Simulation summary

Formula	Space group	System	Method	Remark	Result	measured
CuCo$_{2}$S$_{4}$	#227	-	PBEsol	-	formation energy -0.5 eV/atom	-
CdSnO3	Pnma	(001) surface, 8.3 Å film	PBE	-	ionization energy 6.6 eV	-
Al2GaP3	P3m1	Pb substituting for Al (site 2 of 2), 1 in 8	PBEsol	doubtful	net spin moment of the cell 0.000 μB; largest spin moment on one atom 0.000 μB	-
Hg$_{3}$Zn$_{2}$SeTe$_{4}$	#8	-	Stillinger-Weber (force field)	-	bulk modulus 49 GPa	-
W2Ga5	P4/mbm	(100) surface, 4.5 Å film	PBE	-	work function 4.3 eV	-
SnSiO4	Cmmm	-	PBE	-	calculated smallest direct gap 1.953 eV	-
antifluorite Mg2Sn	Fm-3m	(111) surface, 11.7 Å film	PBEsol	-	calculated band gap 0.2 eV	bulk Mg2Sn (antifluorite, Fm-3m): band gap 0.35 eV
Bi$_{2}$Te$_{3}$	#166	freestanding sheet, 2L	r2SCAN+D3(BJ)	-	ionization energy 5.1 eV	Bi2Te3 (R-3m): ionisation energy 5.3 eV (photoemission threshold)
LaOI	#129	neutral I monovacancy (V$_{\mathrm{I}}$), supercell of 24 atoms	HSE06@PBE	-	calculated widest gap near the Fermi level 3.013 eV; calculated gap between filled and empty levels 0.516 eV; net spin moment of the cell 1 μB; largest spin moment on one atom 0.036 μB	undoped LaOI (P4/nmm): optical gap 4.82 eV (powder, diffuse reflectance edge)
BaNbMnAs$_{2}$(1 0 0) surface	#119	film thickness 6.0 Å	PBEsol	-	density of states within about 0.2 eV of the Fermi level 0.584 states/eV per atom; largest spin moment on one atom 3.222 μB	-
WMoS$_{3}$Se	#156	neutral Se monovacancy (V$_{\mathrm{Se}}$), supercell of 24 atoms	PBE	-	calculated widest gap near the Fermi level 0.486 eV; calculated gap between filled and empty levels 0.486 eV	-
FeNiHf$_{2}$O$_{6}$	#146	-	CHGNet 0.3.0 (machine-learned potential)	-	shear modulus (Hill average) 46.37 GPa; Young's modulus (Hill average) 124.2 GPa; elastic constant C11 228.4 GPa; elastic constant C12 130.3 GPa; elastic constant C13 85.12 GPa; elastic constant C33 147.7 GPa	-
ZrO2	P42/nmc	Bi substituting for Zr, 1 in 8	HSE06@PBE	-	calculated widest gap near the Fermi level 3.929 eV; calculated gap between filled and empty levels 0.912 eV; net spin moment of the cell 1 μB; largest spin moment on one atom 0.160 μB	undoped ZrO2 (tetragonal, P42/nmc): band gap 5.8 eV
zincblende CuCl(1 1 0) surface	-	film thickness 7.5 Å	r²SCAN	-	calculated smallest direct gap 1.962 eV	bulk CuCl (F-43m): band gap 3.4 eV
TiO$_{2}$	#180	-	PW91	-	calculated smallest direct gap 3.509 eV	TiO2 (anatase, I41/amd): smallest direct gap 3.5 eV
MgBi2O6	P42/mnm	(100) surface, 4.9 Å film	PBEsol	-	ionization energy 7.8 eV	-
Ag$_{2}$NiSn(1 0 0) surface	#31	film thickness 6.8 Å	PBEsol	-	density of states within about 0.2 eV of the Fermi level 0.567 states/eV per atom	-
AgAlTe$_{2}$	#166	neutral Ag-on-Al antisite defect (Ag$_{\mathrm{Al}}$), 52-site supercell, all Δμ = 0 relative to the elemental phases	r²SCAN	-	formation energy 1.0 eV	-
MnSe	#164	neutral Mn monovacancy (V$_{\mathrm{Mn}}$), supercell of 36 atoms	LDA	doubtful: the moment doesn't fit the electron count, so bands are partly filled on this k-mesh	net spin moment of the cell 4.507 μB; largest spin moment on one atom 4.214 μB	-
AcH2	Fm-3m	(111) surface, 6.7 Å film	LDA	doubtful: it includes the strain energy of another functional's geometry	surface energy 0.7 J/m2	-
Sn$_{2}$FeTaO$_{6}$	#225	-	PBE	not the ground state	net magnetic moment 0.5 μB/atom	-
Bi$_{3}$SbS$_{2}$Te$_{4}$(0 1 0) surface	#8	film thickness 6.3 Å	LDA	-	calculated band gap 0.6 eV	-
GaAlNAs(11$\bar{2}$0) surface	#156	film thickness 10.6 Å	r²SCAN	-	surface energy -0.2 J/m2	-
HfTiO4	I-4m2	-	PBE	-	mean electronic relative permittivity 5.388; long-wavelength refractive index (mean over directions) 2.321; birefringence (extraordinary less ordinary index) -0.146	HfTiO4 (orthorhombic, Pbcn): refractive index 2.2 (film, at 550 nm, annealed, XPS Hf:Ti 0.38:0.62)
MoRuN2	P63/mmc	Sn substituting for Mo, 12.5% Sn	r²SCAN	-	density of states within about 0.4 eV of the Fermi level 0.718 states/eV per atom	-
Ga6As5N	P31m	-	PET-MAD-S 1.6 (machine-learned potential)	-	shear modulus (Hill average) 47.09 GPa; Young's modulus (Hill average) 117.0 GPa; highest zone-centre vibration of the computed cell 513.3 cm⁻¹; energy of mixing from GaN and GaAs in the P63mc structure 101.4 meV/atom; Poisson's ratio (Hill average) 0.243; Vickers hardness (empirical estimate) 7.111 GPa	-
KBiS$_{2}$(11$\bar{2}$0) surface	#166	film thickness 6.2 Å	PBEsol+D3(BJ)	-	surface energy 0.9 J/m2	-
MnTiP$_{2}$	#164	Se substitutional on P (Se$_{\mathrm{P}}$), dopant: Se, 12.5%	PBE	-	density of states within about 0.4 eV of the Fermi level 0.717 states/eV per atom; spin polarisation near the Fermi level -13.03 %; net spin moment of the cell 10.67 μB; largest spin moment on one atom 2.404 μB	-
GeBiInTe$_{4}$	#160	freestanding sheet, 1 monolayer	rVV10	doubtful	electron affinity 4.7 eV	-
ordered CdTe$_{0.75}$Se$_{0.25}$	#215	-	bond-order (force field)	-	volume 32 Å³/atom	-
InAlGaN$_{3}$	#8	-	PBE	-	hole mass (harmonic mean over directions) 0.476 m_e; energy of mixing from InAl2N3 and InGa2N3 in the Cm structure 0.812 meV/atom	-
ordered Ge$_{0.5}$Si$_{4.5}$C	#6	Ga substitutional on Si (Ga$_{\mathrm{Si}}$) (site 3 of 9), substituted fraction x = 1/18	PBEsol	doubtful	mean distance from the doped site to its 2 nearest neighbours 2.130 Å	-